## MoMnCo6 (space group P-6m2)
HSE06 hybrid DFT results
theoretical VBM–CBM gap: 0.00 eV

## Sr2Ag4Si3 (space group I-4m2)
DFT (PBEsol) results
theoretical VBM–CBM gap: 0.00 eV

## C54 RuAl2
HSE06 hybrid DFT results
theoretical VBM–CBM gap: 0.59 eV
expt.: band gap 0.3 eV (polycrystal, 95% dense, Arrhenius fit of resistivity above 500 K)

## CaSc2SiO6 (space group Cc)
HSE06 hybrid DFT results
theoretical VBM–CBM gap: 6.23 eV

## C12H4Br4O2 (space group P21/c), at 4 GPa
HSE06+D3(BJ) results
theoretical VBM–CBM gap: 1.37 eV

## SrCaBi4O8 (space group Cm)
DD-RSH-CAM results
theoretical VBM–CBM gap: 4.46 eV

## C2H12Ga2N2 (space group P21/c), +1.5% shear strain between [001] and [010]
r2SCAN+D3(BJ) results
theoretical VBM–CBM gap: 5.19 eV

## Au2InAsSe4 (space group I-4), on the lattice of Au2GaAsSe4
HSE12s results
theoretical VBM–CBM gap: 0.88 eV

## Rb2PdH6 (space group Fm-3m), +1% biaxial strain in the (001) plane, other dimensions held
MGGAC results
theoretical VBM–CBM gap: 4.29 eV

## cubic Laves phase NbCr2, +2% uniaxial strain along [110]
r2SCAN meta-GGA results
theoretical VBM–CBM gap: 0.00 eV

## Au3NbTe4 (space group Imm2)
DFT (PBEsol) results
theoretical VBM–CBM gap: 0.00 eV

## Mg2ZrTiO6 (space group P4/mmm)
GW (G₀W₀@r2SCAN) results
theoretical VBM–CBM gap: 1.72 eV

## La2NiO4 (space group I4/mmm)
HSE06 hybrid DFT results
theoretical VBM–CBM gap: 2.63 eV
expt.: band gap 4.0 eV (K2NiF4 type)

## InGa3PSb3 (space group Amm2)
TASK results
theoretical VBM–CBM gap: 0.70 eV

## C26H16O2 (space group P21/c), at 0.5 GPa
HSE06+D3 results
theoretical VBM–CBM gap: 2.57 eV

## AuCuSnTe3 (space group P21/m), on the lattice of AgCuSnTe3
HSE06 hybrid DFT results
theoretical VBM–CBM gap: 0.00 eV